Cs₄ZnAs₂ [R-3m] by B3LYP => calculated widest gap near the Fermi level 1.707 eV, calculated gap between filled and empty levels 1.707 eV
Na₂TaBiO₆ [R3], Cd-on-Na substitution (site 2 of 2), 1 in 8 by HSE06 (remark: doubtful) => calculated widest gap near the Fermi level 2.138 eV
ScAlN₂ [P3m1], Ge-on-Al substitution (site 1 of 2), 1 in 8 by LDA => calculated widest gap near the Fermi level 2.778 eV, calculated gap between filled and empty levels 0.000 eV
enargite-type copper selenophosphate, I-on-Se substitution (site 3 of 3), 1 in 16 by HSE06 (remark: doubtful) => calculated widest gap near the Fermi level 0.671 eV [measured: Cu3PSe4 (Pmn21): optical gap = 1.4 eV (at room temperature, by diffuse reflectance, on a powder)]
β-NaFeO2-type magnesium silicon nitride, Sb-on-Mg substitution, 6.25% Sb by HSE06 => calculated widest gap near the Fermi level 1.517 eV, calculated gap between filled and empty levels 1.517 eV, net spin moment of the cell 1 μB, largest spin moment on one atom 0.199 μB [measured: undoped MgSiN2 (wurtzite-type superstructure, orthorhombic, Pna21): band gap = 5.6 eV (powder, X-ray absorption and emission spectroscopy)]
barium triselenide [Cmcm], I-on-Se substitution (5-fold site), 1 in 24 by r²SCAN+D3(BJ)-ATM => calculated widest gap near the Fermi level 0.528 eV, calculated gap between filled and empty levels 0.000 eV [measured: undoped BaSe3 (P-421m): band gap = 1.6 eV (powder, optical absorption edge)]
CdAl₄Sb₄S [Cm], P-on-Sb substitution (site 2 of 4), 1 in 12 by HSE06 => calculated widest gap near the Fermi level 1.404 eV, calculated gap between filled and empty levels 1.404 eV
Cd2GeAs4 [Pnma], Pd substituting for Cd, 1 in 8 by HSE06 (remark: doubtful) => calculated widest gap near the Fermi level 0.353 eV, calculated gap between filled and empty levels 0.353 eV
Ag₈Hg₄Sn₄S₁₁ClSe₄ [Cm] by HSE06 => calculated widest gap near the Fermi level 0.685 eV, calculated gap between filled and empty levels 0.000 eV
LaZrSbO₆ [P312], N-on-O substitution, 16.7% N by BLYP (remark: doubtful) => calculated widest gap near the Fermi level 1.648 eV
NaTlS₃ [Cm] by optPBE-vdW => calculated widest gap near the Fermi level 1.144 eV, calculated gap between filled and empty levels 1.144 eV
PdGeSe4, neutral Se vacancy (next to 2 Ge and 1 Pd) in a sheet, 36-atom cell by HSE12 (remark: doubtful) => calculated widest gap near the Fermi level 0.848 eV